Simulation summary

Li2LaBiTe4 (#10), at the lattice parameters of Li2YBiTe4 by HSE => calculated E_g^dir 2.128 eV
ordered Ge0.375Si0.625C (#156) by AK13 => calculated E_g^dir 3.559 eV
ZrAs2O6F2 (#164), 2 GPa by r2SCAN0 => calculated E_g^dir 6.957 eV
MgCdSi2P4 (#82), under biaxial strain of +2.4% in the (001) plane by HSE => calculated E_g^dir 1.899 eV, E_strained − E_unstrained 7.042 meV/atom, mean biaxial stress (tension positive) 2.180 GPa
Hg3Mg5S5Se3 (P3m1) by sX-LDA => calculated E_g^dir 0.910 eV
Cs2CdZnP2 (#187) by N12-SX => calculated E_g^dir 0.941 eV
SrAgSCl (#129), uniaxial [001] strain of -2.4% by PBE0 => calculated E_g^dir 2.846 eV
S (#20) by r2SCAN+D3(BJ) => calculated E_g^dir 2.084 eV
Ag2SiSe3 (C2/c), on the lattice of Ag2SiS3 by AK13 => calculated E_g^dir 0.827 eV
Al3GaS4Se2 (#8) by HSE => calculated E_g^dir 3.680 eV
tetragonal PbTiO3 (P4mm), +2.4% shear strain between [100] and [001] by HSE => calculated E_g^dir 3.884 eV
Ca2V2O7 (#2) by HSE => calculated E_g^dir 4.593 eV [experiment: band gap = 2.67 eV (powder, UV-visible absorption edge)]
CaAg2Te2 (#164) by SCAN+rVV10 => calculated E_g^dir 1.280 eV
Ba2Sc2O5 (#123), 6 GPa by HSE => calculated E_g^dir 3.014 eV
LiSe (#2) by DFT-LDA => calculated E_g^dir 0.734 eV
Ga4AlAs5 (I-4m2) by HSE => calculated E_g^dir 1.543 eV [experiment: Al0.2Ga0.8As (alloy, F-43m): band gap = 1.76 eV (film, low temperature, -400 mV bias, photocurrent onset)]